Benchmark for LiBa4W2N7 (P2/c)

Volume
- calculated, r²SCAN: 18.55 Å³/atom
- calculated, r²SCAN+rVV10: 18.24 Å³/atom
- lab: 18.39 Å³/atom (diffraction)